DFT results

cubic CoNi$_6$LiO$_8$ (space group Fm-3m) by r²SCAN+U -> volume 9 Å³ per atom
trigonal GaAuZn$_2$O$_4$ (space group P3m1) by DFT (r2SCAN) -> volume 12 Å³ per atom
tetragonal RhCoMnP (space group P4/nmm) by DFT (r2SCAN) -> volume 12 Å³ per atom
MnTcBr2Cl4 (space group C2) by r²SCAN+U -> volume 27 Å³ per atom
orthorhombic Os$_2$WB (space group Pnma) by DFT (PBE) -> volume 13 Å³ per atom
monoclinic WCoMgCl$_7$ (space group C2/m) by r²SCAN+U+rVV10 -> volume 23 Å³ per atom
CsCl-type BeCo by DFT (r2SCAN) -> volume 9 Å³ per atom [measured: volume = 8.85 Å³/atom (diffraction)]
rhombohedral TcMnO$_3$ (space group R32) by hybrid DFT (HSE06) -> volume 11 Å³ per atom
hexagonal AuKTe (space group P6$_3$/mmc) by rev-vdW-DF2 -> volume 31 Å³ per atom [measured: volume = 30.36 Å³/atom (diffraction)]
trigonal BP (space group P-3m1) by DFT (r2SCAN) -> volume 12 Å³ per atom [measured: BP (F-43m): volume = 11.77 Å³/atom (diffraction)]
trigonal Bi$_2$Rb$_3$Br$_9$ (space group P-3m1) by DFT (PBE) -> volume 41 Å³ per atom
triclinic K$_2$S$_2$O$_7$ (space group P1) by hybrid DFT (HSE06) -> volume 17 Å³ per atom [measured: K2S2O7 (C2/c): volume = 14.95 Å³/atom (diffraction)]